DFT results

1. (10-10) tungsten mononitride surface (space group P6_3mc, #186), film thickness 5.0 Å: r2SCAN+SOC (remark: doubtful: it includes the strain energy of another functional's geometry) E_surf 1.16 J m-2
2. (001) Ti2NbN3 surface (space group I4/mmm, #139), film thickness 12.8 Å: PBEsol vacuum work function 3.27 eV
3. zinc-blende GeC (space group F-43m): r2SCAN Debye temperature from elastic wave velocities 751.7 K
4. AgBiCl4, 2D sheet: PBEsol+D3(BJ) electron affinity (EA) 4.57 eV
5. ferroelectric LiTaO3 (space group R3c): PBE theoretical band-gap energy 3.75 eV; vs experiment: optical gap = 4.7 eV (near-stoichiometric ferroelectric LiTaO3, UV-visible-NIR absorption)
6. Ta2VC3 (space group Immm), (001) surface, 9.2 Å film: PBEsol average nearest-neighbor distance 2.115 Å, vertical distance between the film's topmost and bottommost nuclei 7.670 Å, minimum distance between any two atoms 2.064 Å
7. chromium(III) fluoride (space group R-3c, #167), neutral interstitial H atom, 32-atom host supercell, Cr-rich regime: BLYP (remark: doubtful: it includes the strain energy of another functional's geometry) ΔEf 1.37 eV
8. SnBiSbTe4 (space group R3m, #160): rev-vdW-DF2 lattice constant a 4.407 Å, length of lattice vector c 41.67 Å, crystal density 6.824 g cm⁻³, average nearest-neighbor distance 3.102 Å, average interlayer distance d 13.89 Å
9. (010) NbSn2 surface (space group Fddd, #70), film thickness 7.4 Å: PET-MAD-S 1.6 (machine-learned potential) E_surf 1.21 J m-2
10. VWN2 (space group Imm2), (100) surface, 9.8 Å film: r2SCAN average nearest-neighbor distance 2.060 Å, vertical distance between the film's topmost and bottommost nuclei 8.236 Å, minimum distance between any two atoms 1.966 Å
11. PtMn (space group P4/mmm, #123): SevenNet-l3i5 (machine-learned potential) atomic volume 15.2 Å3/atom; vs experiment: volume = 14.66 Å³/atom (diffraction)
12. NiSi, (001) film, about 11 Å thick, with Pt for the outermost Ni: r2SCAN near-Fermi-level density of states (DOS, window half-width ≈ 0.2 eV) 0.305 states/eV per atom